First-principles data

## Li3GeBO5 (Pna2_1), neutral Ge vacancy, Ge-rich conditions
r2SCAN results
defect formation energy: 8.64 eV

## B3AsO6 (P2_12_12_1)
r2SCAN results
density: 2.48 g/cm³
energy above competing phases: 26 meV/atom
cohesive energy: 6.05 eV/atom

## Zn2SiO4-I
HSE06 results
theoretical band gap: 4.82 eV
lab value: band gap = 5.4 eV (willemite)

## Zn15PtHf16O48 (P1), (211) surface
r2SCAN results
surface energy: 1.44 J/m2

## Pd5Tl3 (C2/c), (30-1) surface
r2SCAN results
surface energy: 0.95 J/m2

## Rb2La2S3 (R-3m), (0001)-oriented surface
r2SCAN+rVV10 results
surface energy: 0.21 J/m2

## CsScSeS (R3m)
r2SCAN+rVV10 results
bulk modulus: 49 GPa

## Ba11Bi4Te5 (Cc), (110)-oriented surface
r2SCAN+rVV10 results
remark: may be polar
surface energy: 0.55 J/m2

## Ba2Sr2CdSc2HfO8Te2 (I-4m2)
r2SCAN results
net moment: 0.00 μB/atom

## LiLuMg6 (P-43m), interstitial H
r2SCAN results
binding energy of one added H atom: 0.96 eV
volume that one added H atom takes up: 1.7 Å³
change of the cell's net moment with one H atom added: 0.00 μB

## Na3CuSc2In2S8 (P2/m)
r2SCAN+rVV10 results
density: 3.72 g/cm³
energy above competing phases: 13 meV/atom
cohesive energy: 4.31 eV/atom

## Ba2IrO4 (I4/mmm)
r2SCAN results
energy of formation: -2.13 eV/atom

## Cs3Bi7O9Te3 (P6_3)
r2SCAN results
electronic permittivity by r2SCAN: 5.26

## PbSb2Te4 (R-3m)
r2SCAN+rVV10 results
bulk modulus: 33 GPa

## zinc-blende GaN (F-43m)
HSE06+D3 results
energy of formation: -0.65 eV/atom
lab value: GaN (P63mc): formation enthalpy = -160 kJ/mol (298 K, thermochemical tables)

## RbW3Te3 (P6_3/m)
r2SCAN+rVV10 results
density: 8.72 g/cm³
energy above competing phases: -40 meV/atom
cohesive energy: 5.18 eV/atom

## Mn2W3N5 (P-6m2)
r2SCAN results
net moment: 0.00 μB/atom

## cristobalite-type BPO4 (I-4)
r2SCAN results
density: 2.79 g/cm³
energy above competing phases: -185 meV/atom
cohesive energy: 5.97 eV/atom
lab value: density = 2.81 g/cm³

## Ta2C (P6_3/mmc), (21-30)-oriented surface
r2SCAN results
surface energy: 2.91 J/m2

## Ba2HfSnS6 (P2_1/c)
HSE06 results
theoretical band gap: 1.36 eV

## LaMoO5 (P-1)
r2SCAN results
energy of formation: -2.59 eV/atom

## Pb4Bi5Te5 (Imm2)
r2SCAN+rVV10 results
shear modulus: 15 GPa
Young's modulus: 40 GPa

## PtZn3 (Pm-3m), (221)-oriented surface
r2SCAN results
work function: 4.48 eV

## Pt2Sb (Pnma), (110)-oriented surface
r2SCAN results
work function: 4.60 eV